Computed values

## FrK2As in Fm-3m, (110) surface, 11.7 Å film
HISS results
valence band maximum below the vacuum level: 2.4 eV

## AuBiTe in P213, (001) facet, 6.9 Å thick layer
HSE12s results
valence band maximum below the vacuum level: 4.9 eV

## AgBr3 in R-3m, (11-20) facet, 4.2 Å thick layer
HSE results
valence band maximum below the vacuum level: 7.1 eV

## PbTe2 in Pa-3, (001) facet, 15.3 Å thick layer
WC results
valence band maximum below the vacuum level: 4.2 eV

## AuBiO2, (001) thin film, ca. 12 Å thick, in the ordered crystal's own setting
LDA results
valence band maximum below the vacuum level: 5.1 eV

## ZrBrCl in R3m, ultrathin sheet, 4-layer slab
r²SCAN results
remark: doubtful
valence band maximum below the vacuum level: 4.2 eV

## GeS in P3m1, sheet, 3 layers
rVV10 results
remark: doubtful
valence band maximum below the vacuum level: 6.3 eV
experiment: GeS (orthorhombic (GeS-type, Pnma)): ionisation energy 5.7 eV (photoemission)

## cobalt phosphosulfide (CoPS) in P21/c, (010) facet, 13.4 Å thick layer
r²SCAN results
valence band maximum below the vacuum level: 5.1 eV

## Pt3TeS5 in Cm, ultrathin sheet, thickness 1 layer
r2SCAN+D3(BJ) results
remark: doubtful
valence band maximum below the vacuum level: 5.5 eV

## Sb6S4Te5 in C2/m, sheet, 1 layer
HSE06+D3 results
valence band maximum below the vacuum level: 5.6 eV

## SrCa4S5 in C2/m, (100) surface, 17.5 Å film
HSE results
valence band maximum below the vacuum level: 5.0 eV

## CsCl-type cesium hydride in Pm-3m, (110) facet, 7.9 Å thick layer
r²SCAN results
valence band maximum below the vacuum level: 3.0 eV

## Cs2RuO2Cl4 in I4/mmm, (101) surface, 11.6 Å film
GGA-PBEsol results
valence band maximum below the vacuum level: 6.0 eV

## AlSiO3 in P-31m, (10-10) facet, 4.1 Å thick layer
r2SCAN+D4 results
valence band maximum below the vacuum level: 5.9 eV

## Mg3SSe2 in Immm, (100) facet, 3.8 Å thick layer
r²SCAN results
valence band maximum below the vacuum level: 5.8 eV

## Mn2GeI6 in P-31m, sheet, 1 layer
LDA results
remark: not the ground state
valence band maximum below the vacuum level: 5.5 eV

## Li2Ba2PSb in P-6m2, (11-20) surface, 7.0 Å film
SCAN+rVV10 results
valence band maximum below the vacuum level: 3.0 eV

## BaWN3 in C2/m, (010) surface, 7.7 Å film
r2SCAN+D3(BJ)+SOC results
valence band maximum below the vacuum level: 2.9 eV

## CaMgP2Se6, ultrathin sheet
GGA-PBEsol results
valence band maximum below the vacuum level: 6.2 eV

## barium tungstate (BaWO4) in P21/m, (001) facet, 21.8 Å thick layer
HSE results
valence band maximum below the vacuum level: 7.0 eV

## Cs2SnBr4I2 in I4/mmm, (100) surface, 4.0 Å film
HISS results
valence band maximum below the vacuum level: 7.3 eV

## HfS2, Se substituting for S in a sheet, 1 in 24
SCAN results
valence band maximum below the vacuum level: 6.7 eV

## K2CdSnS4 in I-4, (100) surface, 18.1 Å film
HSE results
valence band maximum below the vacuum level: 6.4 eV

## K3F2Br in Immm, (010) facet, 13.1 Å thick layer
GGA-PBEsol results
valence band maximum below the vacuum level: 5.1 eV

## Sc6AlN7 in C2/m, (100) facet, 9.8 Å thick layer
r²SCAN results
valence band maximum below the vacuum level: 3.7 eV

## In2Ga2SSe3 in Pm, ultrathin sheet, thickness 1 layer
HSE06+D3 results
remark: doubtful
valence band maximum below the vacuum level: 6.5 eV

## NaLiZnTe2 in P3m1, (11-20) surface, 11.0 Å film
LDA results
valence band maximum below the vacuum level: 5.1 eV

## InSeF in C2/m, ultrathin sheet, thickness 1 layer
BEEF-vdW results
valence band maximum below the vacuum level: 6.4 eV

## CdSnWO6 in P42nm, (100) facet, 9.7 Å thick layer
GGA-PBEsol results
valence band maximum below the vacuum level: 7.6 eV

## Cd5S2Se3 in I-4m2, (100) facet, 4.2 Å thick layer
r2SCAN+D3(BJ) results
valence band maximum below the vacuum level: 6.0 eV

## strontium selenite (SrSeO3) in P21/m, (100) facet, 8.4 Å thick layer
r²SCAN results
valence band maximum below the vacuum level: 5.5 eV

## aluminum niobate (AlNbO4) in C2/c, (010) facet, 10.1 Å thick layer
GGA-PBEsol results
valence band maximum below the vacuum level: 7.0 eV